formula  space group  system  method  result  observed
Ca2USb2O10  C2/m  -  hybrid DFT (HSE06)  calculated direct gap Eg,dir 4.307 eV  -
silver aluminum diselenide  P-4m2  -3% (001) biaxial strain  r²SCAN+D3(BJ)  calculated direct gap Eg,dir 1.445 eV  unstrained AgAlSe2 (I-42d): band gap = 2.55 eV
C12H10Cl2HgN2O4  P-1  at a pressure of 0.5 GPa  HSE12  calculated direct gap Eg,dir 3.767 eV  -
cobaltite (cobalt arsenic sulfide)  -  -  GW (G0W0@PBE)  calculated direct gap Eg,dir 1.352 eV  -
Cs2TlRhF6  Fm-3m  -  hybrid DFT (HSE06)  calculated direct gap Eg,dir 4.380 eV; median ħω of optical transitions 11.87 eV  -
BaSrAu2S2F2  P4mm  -  hybrid DFT (HSE06)  calculated direct gap Eg,dir 1.454 eV  -
HfZr3O8  R-3m  -  hybrid DFT (HSE06)  calculated direct gap Eg,dir 5.380 eV  -
TiPt2S3Se3  R3  -  B1WC  calculated direct gap Eg,dir 1.766 eV  -
Mg3CdTi4N8  P1  -  hybrid DFT (HSE06)  calculated direct gap Eg,dir 3.697 eV  -
TiPt3S8  C2/m  -  hybrid DFT (HSE06)  calculated direct gap Eg,dir 1.143 eV  -
Ga2AlAs3  Cmc21  Cmc21 order with 33% unlike pairs  HLE17  calculated direct gap Eg,dir 1.062 eV  -
6H-zinc(II) sulfide  P6_3mc  +3% uniaxial strain parallel to [11-20]  MN12-SX  calculated direct gap Eg,dir 3.015 eV  unstrained ZnS (6H, P63mc): band gap = 3.84 eV
MgCd2ZnS4  P-42m  -  HSEsol  calculated direct gap Eg,dir 2.787 eV; hole effective mass (harmonic mean over directions) 0.456 mₑ  -
TiWO5  C2/c  -  HISS  calculated direct gap Eg,dir 4.202 eV  -
GaB4As3PSb  P1  at a pressure of 6 GPa  BLYP+D3(BJ)  calculated direct gap Eg,dir 1.974 eV  -
ferroelectric perovskite cadmium titanium oxide  Pna2_1  -2.25% (010) biaxial strain  hybrid DFT (HSE06)  calculated direct gap Eg,dir 3.760 eV  unstrained CdTiO3 (Pnma): band gap = 2.8 eV (powder, diffuse reflectance)
BaAl2HfO6  P4/mmm  -  DFT (r2SCAN)  calculated direct gap Eg,dir 2.984 eV  -
carborundum  P3m1  -  EV93  calculated direct gap Eg,dir 3.024 eV  SiC (3C, F-43m): smallest direct gap = 5.8 eV (X5v-X1c critical point transition, assigned with band calculation, reflectivity)
ordered In0.5Al0.5Te  Cm  -  DFT (LDA)  calculated direct gap Eg,dir 0.535 eV  -
C4F12O5Sb2  C2/c  -  DD-PBE0  calculated direct gap Eg,dir 9.569 eV  -
LiBGeO4  I-4  -  HSE06@PBE  calculated direct gap Eg,dir 6.920 eV  -
C2HgN2Se2  C2/m  -  DD-PBE0  calculated direct gap Eg,dir 3.910 eV  -
In2Ga3P4Sb  Cm  -1.2% uniaxial strain along [010]  DFT (r2SCAN)  calculated direct gap Eg,dir 0.990 eV  -
BaZrTi2O7  C2  -  mBJ  calculated direct gap Eg,dir 4.622 eV  -
HfPt2S3Se3  P3m1  -  HSE06+D3(BJ)  calculated direct gap Eg,dir 1.541 eV  -
C18H4Cl4N4S4  P-1  -  GAM  calculated direct gap Eg,dir 1.346 eV  -
In4Al3P5As2  R3m  +2% uniaxial strain parallel to [11-20]  DFT (r2SCAN)  calculated direct gap Eg,dir 1.268 eV  -
InGaMgO4  R3m  -0.8% (0001) biaxial strain  DFT-PBEsol  calculated direct gap Eg,dir 2.285 eV  -
Hf2TeSe6  P-31m  -  HSE12  calculated direct gap Eg,dir 2.339 eV  -
arsenous chloride  R-3  -  evGW0@r²SCAN  calculated direct gap Eg,dir 7.087 eV  -
C7H5NO5  P-1  -0.8% biaxial strain in the (100) plane  DD-r²SCANH  calculated direct gap Eg,dir 5.167 eV  -
Sc5GaN6  C2/m  +3% (001) biaxial strain, out-of-plane dimension fixed  GW (G0W0@PBEsol)  calculated direct gap Eg,dir 2.383 eV  -